At the HSE06+D3 level, rutile NiF₂ in P4₂/mnm, No. 136 (remark: D3 may have made this false; in its own antiferromagnetic order) shows a net moment of 0.00 μB/atom.
At the PBE+U level, manganese zinc arsenide (Mn₂ZnAs₂) in P-3m1, No. 164 (remark: in its own antiferromagnetic order) shows a net moment of 0.00 μB/atom.
According to optB88-vdW, thiospinel CuV₂S₄ (remark: in its own antiferromagnetic order) has a net moment of 0.00 μB/atom.
At the HSE06 level, lithium calcium osmium oxide (LiCa₃OsO₆) in R-3c, No. 167 (remark: in its own antiferromagnetic order) shows a net moment of 0.00 μB/atom.
At the vdW-DF-cx level, mercury chromium selenide (HgCr₂Se₄) in Fd-3m, No. 227 shows a net moment of 0.86 μB/atom. As measured, HgCr2Se4 (Fd-3m) has a saturation moment per atom of 0.8 μB (spinel).
According to HSE06+D3, tetragonal FeTe in P4/nmm (remark: D3 may have made this false; in its own antiferromagnetic order) has a net moment of 0.00 μB/atom.
At the rev-vdW-DF2 level, YbVO4 in I41/amd shows a net moment of 0.17 μB/atom.
According to r2SCAN0, Ni2NbAl in Fm-3m has a net moment of 0.03 μB/atom.
According to r2SCAN+D4, NaV2O5 in Pmmn (remark: in its own antiferromagnetic order) has a net moment of 0.00 μB/atom.
At the PBEsol level, Fe₂SiO₄ in Pnma, No. 62 (remark: in its own antiferromagnetic order) shows a net moment of 0.00 μB/atom.
According to rVV10, cubic NiSe₂ has a net moment of 0.00 μB/atom.
According to vdW-DF3-opt2, europium cadmium phosphide (EuCd₂P₂) in P-3m1, No. 164 has a net moment of 1.40 μB/atom. As measured, it has a saturation moment per atom of 1.38 μB (trigonal CaAl2Si2-type, 1.8 K, magnetometry).
At the B3LYP level, Co2TiSi in Fm-3m shows a net moment of 0.50 μB/atom. When Co2TiSi (Fm-3m) is measured, the net moment is 0.49 μB/atom (at 5 K, by SQUID magnetometry, on a polycrystal).
According to LAK, Ni3P in I-4 has a net moment of 0.00 μB/atom.
At the r2SCAN+rVV10 level, Rh₂VSn intermetallic in I4/mmm, No. 139 (remark: in its own antiferromagnetic order) shows a net moment of 0.00 μB/atom.
According to rev-vdW-DF2, η-carbide-type Ti₄Ni₂O has a net moment of 0.06 μB/atom.
At the vdW-DF3-opt2 level, pyrite-type RuO₂ shows a net moment of 0.00 μB/atom.
At the r2SCANh level, A15 Nb₃Au shows a net moment of 0.38 μB/atom.
At the r2SCAN+rVV10 level, θ-Fe₄Al₁₃ (remark: in its own antiferromagnetic order) shows a net moment of 0.00 μB/atom.
According to rVV10, ScNi2 in Fd-3m has a net moment of 0.00 μB/atom.
According to rev-vdW-DF2, CuSO4·5H2O in P-1 has a net moment of 0.05 μB/atom.
At the LAK level, C16 Zr₂Ni in I4/mcm, No. 140 shows a net moment of 0.00 μB/atom.
At the rVV10 level, ruthenium manganese germanide (Ru₂MnGe) in Fm-3m, No. 225 (remark: in its own antiferromagnetic order) shows a net moment of 0.00 μB/atom.
According to BLYP, cubic perovskite KMnF3 in Pm-3m (remark: in its own antiferromagnetic order) has a net moment of 0.00 μB/atom.
At the BLYP level, cesium cerium cadmium selenide (CsCeCdSe₃) in Cmcm, No. 63 (remark: in its own antiferromagnetic order) shows a net moment of 0.00 μB/atom.
According to optB88-vdW, bcc Nb has a net moment of 0.00 μB/atom.
According to BEEF-vdW, rocksalt CoO in Fm-3m, No. 225 (remark: in its own antiferromagnetic order) has a net moment of 0.00 μB/atom.
According to SCAN, Na₂MnGe₂Se₆ in I4/mcm, No. 140 (remark: in its own antiferromagnetic order) has a net moment of 0.00 μB/atom.
At the rev-vdW-DF2 level, europium iridium germanide (EuIrGe₃) in I4mm, No. 107 (remark: in its own antiferromagnetic order) shows a net moment of 0.00 μB/atom. When it is measured, the saturation moment per atom is 1.4 μB (single crystal, in a saturating field, high-field magnetization).
At the PBE+D3 level, GdPd in Cmcm (remark: in its own antiferromagnetic order) shows a net moment of 0.00 μB/atom.
According to BEEF-vdW, A15 Nb₃Pb in Pm-3n, No. 223 has a net moment of 0.00 μB/atom.
At the r2SCAN level, B2 LuIr in Pm-3m shows a net moment of 0.00 μB/atom.